## Tl₆Cd₂BiSb (space group Pm)
SevenNet-0 (machine-learned potential) results
remark: doubtful: it relaxed to a cell whose proportions differ from the given one's by over 8%
V/N: 30.4 Å^3/atom

## NaBTiO₄ (space group I4̄)
r2SCAN meta-GGA results
V/N: 12.6 Å^3/atom

## Ga₆Al₂P₄SbAs₃ (space group Cm)
PET-OMat-S (machine-learned potential) results
V/N: 23.0 Å^3/atom

## ZnCdHgO₃ (space group C2/m)
r2SCAN meta-GGA results
V/N: 13.2 Å^3/atom

## VOF (space group P4₁2₁2)
r2SCAN+D3(BJ) results
V/N: 10.8 Å^3/atom

## Li₃LaAg₄ (space group C2/m)
DFT (PBEsol) results
V/N: 19.0 Å^3/atom

## Sc₂Te₃ (space group C2/m)
HSE06 hybrid DFT results
V/N: 30.0 Å^3/atom
experimental value: Sc2Te3 (Fddd): volume 29.41 Å³/atom (298 K, diffraction)

## Ni₂Pd₂Cu (space group Cmcm)
MACE-MPA-0 (machine-learned potential) results
V/N: 13.0 Å^3/atom

## LaSbP₂ (space group Cm)
SevenNet-0 (machine-learned potential) results
V/N: 24.7 Å^3/atom

## Mg2Cd3S2Se3 (space group Cm)
r2SCAN meta-GGA results
V/N: 26.3 Å^3/atom

## half-Heusler TiIrAs
DFT (PBEsol) results
V/N: 16.9 Å^3/atom

## Mg₂C₃ (space group Pnnm)
AM05 results
V/N: 12.5 Å^3/atom